Simulation summary

SnBiSbTe₄, two-dimensional crystal | DFT (PBE) | a-axis length 4.412 Å | separation of the outermost nuclei along the surface normal 11.22 Å
tetragonal Pb₃ZrTi₂O₉ in P4mm, Bi replacing Pb (site 3 of 3), substituted fraction x = 1/6 | DFT (PBE) | a-axis length 4.011 Å | length of lattice vector c 12.70 Å | ⟨dNN⟩ (dopant site, 4-fold coordination) 2.335 Å | ΔV/V (per-atom volumes) -5.745 %
Ge3Sn3N8 in P-6, Al substituting for Ge, 1 in 6 | DFT (PBE) | a-axis length 8.564 Å | length of lattice vector c 3.280 Å | ⟨dNN⟩ (dopant site, 4-fold coordination) 1.892 Å | ΔV/V (per-atom volumes) 0.719 %
Fe2CoNi in Pmmm | DFT (PBEsol) | a-axis length 2.480 Å | unit cell dimension b 3.481 Å | length of lattice vector c 4.987 Å | volumetric mass density 8.846 g/cm3 | mean nearest-neighbour (NN) spacing 2.472 Å | mean Fe–neighbor distance (12 nearest neighbors) 2.478 Å
orthorhombic PdPtS₂ in Pmm2 | DFT (PBE) | a-axis length 3.532 Å | unit cell dimension b 6.134 Å | length of lattice vector c 10.61 Å
rhombohedral ordered Ta₀.₆Nb₀.₄C in R-3m, Hf replacing Ta (site 1 of 2), 16.7% Hf-doped | DFT (PBE) | a-axis length 3.179 Å | length of lattice vector c 38.94 Å | ⟨dNN⟩ (dopant site, 6-fold coordination) 2.293 Å | ΔV/V (per-atom volumes) 1.073 %
rhombohedral tin telluride in R-3m | rev-vdW-DF2 | a-axis length 4.350 Å | length of lattice vector c 24.64 Å | volumetric mass density 6.080 g/cm3 | mean nearest-neighbour (NN) spacing 2.965 Å | average layer-to-layer distance 8.212 Å; vs experiment: SnTe (cubic, Fm-3m): density 6.45 g/cm³
FeTi2P2Cl2 in P1 | DFT (PBEsol) (remark: doubtful: a missing or small moment may come from starting with too little spin, or none) | a-axis length 3.263 Å | unit cell dimension b 5.766 Å | length of lattice vector c 6.578 Å
orthorhombic ordered InP₀.₂₅As₀.₅Sb₀.₂₅ in Pmm2 | DFT (PBE) | a-axis length 4.410 Å | unit cell dimension b 8.855 Å | length of lattice vector c 6.225 Å | volumetric mass density 5.204 g/cm3 | mean nearest-neighbour (NN) spacing 2.658 Å | mean In–neighbor distance (4 nearest neighbors) 2.706 Å
tetragonal SiGe₂N₄ in I-42d | DFT (r2SCAN) | a-axis length 6.726 Å | length of lattice vector c 6.613 Å
orthorhombic ZrSnS₄ in Imma | DFT (r2SCAN) | a-axis length 7.340 Å | unit cell dimension b 7.382 Å | length of lattice vector c 10.59 Å
monoclinic MgSnSSe in Cm | DFT (PBE) | a-axis length 6.935 Å | unit cell dimension b 4.003 Å | length of lattice vector c 7.059 Å | volumetric mass density 4.556 g/cm3 | mean nearest-neighbour (NN) spacing 2.771 Å | mean Sn–neighbor distance (6 nearest neighbors) 2.976 Å
Si3C in P-4m2, Ga substituting for Si (next to 2 C), under +1.2% of biaxial strain in the (001) plane, 1 in 24 | DFT (PBEsol) | a-axis length 3.454 Å | length of lattice vector c 5.011 Å | ⟨dNN⟩ (dopant site, 2-fold coordination) 2.102 Å | ΔV/V (per-atom volumes) 0.997 %
rhombohedral ordered CdSe₀.₅Te₀.₅ in R3m, Sb replacing Te, in-plane biaxial strain of -2.4%, (0001) orientation (pseudocubic {111}), 1-in-7 substitution | DFT (PBEsol) | a-axis length 4.343 Å | ⟨dNN⟩ (dopant site, 4-fold coordination) 2.711 Å | ΔV/V (per-atom volumes) 0.362 %
monoclinic Fe₅Ni₂ in C2/m | DFT (PBEsol) | a-axis length 8.236 Å | unit cell dimension b 2.433 Å | length of lattice vector c 7.692 Å | volumetric mass density 8.622 g/cm3 | mean nearest-neighbour (NN) spacing 2.427 Å | conventional unit cell angle β 97.58 deg
orthorhombic indium monoselenide in Pnnm, P replacing Se, substituted fraction x = 1/16 | DFT (PBEsol) | a-axis length 4.373 Å | unit cell dimension b 11.15 Å | length of lattice vector c 4.077 Å | ⟨dNN⟩ (dopant site, 3-fold coordination) 2.581 Å | ΔV/V (per-atom volumes) -2.522 %
argutite (germanium dioxide), Bi replacing Ge, substituted fraction x = 1/8 | DFT (PBEsol) | a-axis length 4.532 Å | length of lattice vector c 2.969 Å | ⟨dNN⟩ (dopant site, 6-fold coordination) 2.133 Å | ΔV/V (per-atom volumes) 7.840 %
hexagonal ordered Ba₀.₇₅Sr₀.₂₅ in P6₃/mmc | DFT (PBEsol) | a-axis length 8.624 Å | length of lattice vector c 7.094 Å
A15 Nb₃Ga in Pm-3n, Hf replacing Nb, substituted fraction x = 1/24 | DFT (PBE) | a-axis length 5.188 Å | ⟨dNN⟩ (dopant site, 14-fold coordination) 3.044 Å | ΔV/V (per-atom volumes) 0.717 %
HfScW2Mo2 in Imm2 | DFT (r2SCAN) | a-axis length 5.331 Å | unit cell dimension b 5.388 Å | length of lattice vector c 7.582 Å | volumetric mass density 11.94 g/cm3 | mean nearest-neighbour (NN) spacing 2.823 Å | mean Mo–neighbor distance (6 nearest neighbors) 2.675 Å
trigonal TaWMo₂N₄ in P3m1 | DFT (PBEsol) | a-axis length 2.990 Å | length of lattice vector c 12.30 Å
trigonal GeBi₃SbTe₇ in P3m1 | rev-vdW-DF2 | a-axis length 4.367 Å | length of lattice vector c 23.91 Å
half-Heusler LiCdAs | DFT (PBE) | a-axis length 6.341 Å | volumetric mass density 5.060 g/cm3 | mean nearest-neighbour (NN) spacing 2.746 Å | shortest interatomic distance 2.746 Å
tetragonal nickel cobalt sulfide in I4₁/amd, Au replacing Ni, substituted fraction x = 1/4 | DFT (PBEsol) | a-axis length 6.573 Å | length of lattice vector c 9.284 Å | ⟨dNN⟩ (dopant site, 4-fold coordination) 2.333 Å | ΔV/V (per-atom volumes) 3.145 %
orthorhombic aluminum oxychloride in Pmmn | r2SCAN+D3(BJ) | a-axis length 3.134 Å | unit cell dimension b 3.610 Å | length of lattice vector c 7.757 Å | volumetric mass density 2.968 g/cm3 | mean nearest-neighbour (NN) spacing 2.000 Å | average layer-to-layer distance 7.757 Å; vs experiment: a = 3.61, b = 3.62, c = 7.67 Å (diffraction, on the paper's own axes), density 2.6 g/cm³ (powder, X-ray density, X-ray diffraction)
triclinic ordered Hf₀.₅Ti₀.₅Si₂ in P-1, Y replacing Hf, substituted fraction x = 1/6 | DFT (PBE) | a-axis length 3.638 Å | unit cell dimension b 7.247 Å | length of lattice vector c 7.364 Å | ⟨dNN⟩ (dopant site, 10-fold coordination) 2.817 Å | ΔV/V (per-atom volumes) 1.688 %
ullmannite (nickel antimony sulfide) | DFT (r2SCAN) | a-axis length 5.933 Å | volumetric mass density 6.757 g/cm3 | mean nearest-neighbour (NN) spacing 2.433 Å | shortest interatomic distance 2.384 Å; vs experiment: a = 5.91 Å (ullmannite, X-ray diffraction), density 6.65 g/cm³ (ullmannite)
TiNiSi2 in Pmmm, Ta substituting for Ti, under +1.5% of biaxial strain in the (010) plane ({110} on the underlying tetragonal axes), 25% Ta | DFT (PBEsol) | a-axis length 3.547 Å | unit cell dimension b 3.728 Å | length of lattice vector c 3.838 Å | ⟨dNN⟩ (dopant site, 12-fold coordination) 2.658 Å | ΔV/V (per-atom volumes) 1.003 %
rhombohedral NaNCO in R3m | DFT (r2SCAN) | a-axis length 3.561 Å | length of lattice vector c 15.07 Å; vs experiment: a = 3.576, c = 15.1 Å
orthorhombic Co₃NiSi₈ in Pmmm, Ge replacing Si (next to 4 Co), substituted fraction x = 1/16 | DFT (PBE) | a-axis length 3.821 Å | unit cell dimension b 5.392 Å | length of lattice vector c 7.593 Å | ⟨dNN⟩ (dopant site, 4-fold coordination) 2.374 Å | ΔV/V (per-atom volumes) 1.011 %
tetragonal rhenium nitride tetrachloride in I4 | rev-vdW-DF2 | a-axis length 8.208 Å | length of lattice vector c 3.991 Å; vs experiment: a = 8.267, c = 4.051 Å (crystal structure determination)
monoclinic ordered Sn₀.₂₅Ge₀.₇₅Te₀.₂₅Se₀.₇₅ in Pm | rVV10 | a-axis length 4.578 Å | unit cell dimension b 4.096 Å | length of lattice vector c 11.59 Å | volumetric mass density 5.359 g/cm3 | mean nearest-neighbour (NN) spacing 2.666 Å | mean Te–neighbor distance (3 nearest neighbors) 2.824 Å